DFT results

Crystal	Symmetry	Case	Method	Remark	Result	lab value
NbTa3C2	C2/m	-	r²SCAN	-	avg. distance from Nb to its 3 NNs 2.195 Å	-
Ca3Ag7Zn2	C2/m	neutral Ag on the Ca site (20-fold site), 36-atom cell, from the pure elements	r²SCAN	-	formation energy E_f 1.36 eV	-
AlB2-type TiB2	P6/mmm	P substituting for B, 1 in 16	MS-B86bl	-	near-Fermi-level density of states (DOS, window half-width ≈ 0.4 eV) 0.231 states/eV per atom	-
GeP	-	two-dimensional crystal	GGA-PBEsol	-	VBM depth below vacuum 5.85 eV	-
B3AlNP3	Amm2	-	GFN1-xTB (tight binding)	-	shear modulus (VRH average) 91.95 GPa; aggregate Young's modulus Y (VRH) 225.9 GPa; ν_VRH 0.229; empirically predicted hardness H_V 13.88 GPa; aggregate compressional wave velocity V_P 9.616 km/s; polycrystalline shear wave velocity 5.704 km/s	-
RuSn2	I4/mcm	W substituting for Sn, 1 in 16	GGA-PBEsol	-	near-Fermi-level density of states (DOS, window half-width ≈ 0.4 eV) 0.602 states/eV per atom	-
Fe2Co7Al3	Immm	-	EAM (force field)	-	shear modulus (VRH average) 62.88 GPa; aggregate Young's modulus Y (VRH) 168.5 GPa; max. Γ phonon freq. (computed cell) 359.9 cm^-1; alloy formation enthalpy from the Fm-3m parent compounds Fe3Al and Co3Al -15.55 meV per atom; ν_VRH 0.340; aggregate compressional wave velocity V_P 6.117 km/s	-
Pt5AgZn6	Cmmm	neutral Pt vacancy (site 3 of 3), 36-atom cell, from the pure elements	BEEF-vdW	doubtful: it includes the strain energy of another functional's geometry	formation energy E_f 1.10 eV	-
Fe2PtAu	-	(110) surface slab, about 8 Å thick	v2-sregTM	-	near-Fermi-level density of states (DOS, window half-width ≈ 0.2 eV) 0.717 states/eV per atom; spin polarization near the Fermi level -54.17 %; largest single-site spin moment (m_max) 3.094 μ_B	-
Cd2ZnSe3	Cmc2_1	-	HSE12	-	calculated VBM–CBM gap 2.06 eV	Cd2ZnSe3 (alloy, P63mc): band gap 1.99 eV (295 K, photoluminescence)
Ta2WMo2Si3	C2/c	Pb substituting for Ta, 1 in 8	HSE06	doubtful: the cell isn't fully relaxed	near-Fermi-level density of states (DOS, window half-width ≈ 0.4 eV) 0.382 states/eV per atom	-
Ta3Cr	-	(110) surface slab, about 9 Å thick	optPBE-vdW	-	near-Fermi-level density of states (DOS, window half-width ≈ 0.2 eV) 1.039 states/eV per atom	-
KNa2P	Fm-3m	(110)-oriented surface, 10.1 Å film	r²SCAN	-	E_surf 0.41 J/m^2	-
SnInSbTe4	R3m	sheet, 2 layers	mBEEF	doubtful	EA 5.37 eV	-
Au2GeO3	Cc	-	SCAN	doubtful: it includes the strain energy of another functional's geometry	enthalpy of formation -0.67 eV per atom	-
ordered YGa1.5Sc0.5N3	C2	-	PET-MAD-S 1.6 (machine-learned potential)	-	volume 11.6 Å³/atom	-
Co4Si3Ge	Cm	-	GGA-PBEsol	-	enthalpy of formation -0.51 eV per atom	-
Mg9LaGa3	P-1	Pb substituting for Mg (12-fold site), 1 in 18	r²SCAN	-	lattice parameter a 5.697 Å; lattice constant b 7.610 Å; lattice parameter c 7.648 Å; average distance from the impurity site to the 12 nearest atoms 3.194 Å; relative variation of the volume per atom 1.639 %	-
MoRu4Co	P-6m2	-	GGA-PBEsol	-	polycrystalline shear wave velocity 3.682 km/s; θ_D^el 516.4 K	-
scheelite-type KReO4	-	neutral K vacancy, 24-atom cell	HSE06	-	calculated largest energy gap near the Fermi level 4.744 eV; calculated E_LUMO − E_HOMO 0.238 eV; net spin magnetic moment per cell 1 μ_B; largest single-site spin moment (m_max) 0.228 μ_B	-
CoNbGe2	P4/nmm	(100)-oriented surface, 7.4 Å film	HSE06	-	near-Fermi-level density of states (DOS, window half-width ≈ 0.2 eV) 0.368 states/eV per atom	-
MgSn3O4	-	neutral Sn vacancy (site 1 of 2) in a sheet, 32-atom cell	SCAN+rVV10	-	net spin magnetic moment per cell 2 μ_B; largest single-site spin moment (m_max) 0.267 μ_B	-
Cs2PbCrCl6	I4/m	Bi substituting for Pb, 1 in 4	optB88-vdW	doubtful: it includes the strain energy of another functional's geometry	substitutional energy 1.34 eV	-
BaLa4FeCu4O13	P4/m	neutral La vacancy, 46-atom cell	HSE06	-	near-Fermi-level density of states (DOS, window half-width ≈ 0.4 eV) 0.073 states/eV per atom; spin polarization near the Fermi level 99.57 %; net spin magnetic moment per cell 13 μ_B; largest single-site spin moment (m_max) 3.860 μ_B	-